Computed values

PET-OMAD-S+D3(BJ) (machine-learned potential) gives hexagonal Cs$_{4}$K$_{2}$PSb (P$\bar{6}$m2) a volume of 40.5 Å³/atom.
DFT (LDA) gives ψ-Au$_{3}$In$_{2}$ a volume of 20.2 Å³/atom.
rVV10 gives W2TiS6 (P-6m2) a volume of 19.4 Å³/atom.
DFT-r2SCAN gives Sc4CSeS2 (Imma) (Imma order with 62% unlike pairs) a volume of 17.2 Å³/atom.
DFT-HSE06 predicts that D019 Fe3Ge (P63/mmc) has a volume of 13.2 Å³/atom. Measurements on Fe3Ge (P63/mmc) find a volume of 12.21 Å³/atom (diffraction).
DFT-HSE06 predicts that cubic AlNiPtRu (F$\bar{4}$3m) has a volume of 13.3 Å³/atom.
HSE06+D3 predicts that SiGeSb2Se6 (R-3) (R-3 order with 100% unlike pairs) has a volume of 27.0 Å³/atom.
MS2 gives trigonal MgSr$_{2}$Te$_{3}$ (P$\bar{3}$m1) a volume of 33.3 Å³/atom.
rMS-RPBEl gives ReHfSe4 (Cmmm) a volume of 23.6 Å³/atom.
r2SCAN+SOC predicts that tetragonal MoZr$_{7}$ (P4/mmm) has a volume of 22.2 Å³/atom.
vdW-DF-cx predicts that triclinic C$_{6}$H$_{12}$O$_{6}$Re$_{2}$S$_{2}$ (P$\bar{1}$) (at a pressure of 4 GPa) has a volume of 9.4 Å³/atom. As measured, C6H12O6Re2S2 (P-1) at ambient pressure has a volume of 11.32 Å³/atom (173 K, diffraction).
DFT (LDA) gives trigonal BaBiO$_{6}$P (P312) a volume of 14.4 Å³/atom.